DFT results

crystal	symmetry	case	method	remark	result	observed
alpha-elemental iron	-	(110) in-plane biaxial strain of +2%	r²SCAN	-	magnetic moment 2.7 μB per atom	unstrained Fe (bcc, Im-3m): saturation moment per atom = 2.2 μB
Ga8Ni3CoSc4	Cm	-	SevenNet-l3i5 (machine-learned potential)	-	formation energy -0.6 eV per atom	-
MgAg2MnO4	P2/m	-2.25% biaxial strain in the (001) plane	PBEsol+SOC	-	magnetic moment 0.4 μB per atom	-
sodium hydroselenide	P21/m	+0.75% [001]/[010] shear strain	TASK	-	electron effective mass 0.73 electron masses	-
RbKBrI	P4/mmm	-0.8% biaxial strain in the (110) plane	GGA-PBEsol	without LO-TO splitting	highest zone-center phonon 120 cm⁻¹	-
Ti3Nb2Ru3	Cmmm	+3% shear strain between [010] and [100]	vdW-DF-cx	-	density of states within about 0.2 eV of the Fermi level 0.727 states/eV per atom	-
monoclinic CuO	C2/c	-	r²SCAN	-	density of states within about 0.4 eV of the Fermi level 0.565 states/eV per atom	-
triclinic cupric tungstate	-	uniaxial strain ε = +3% along [001]	PET-OMAD-S (machine-learned potential)	-	energy relative to the unstrained cell 2.058 meV/atom; uniaxial stress, positive in tension 1.798 GPa	-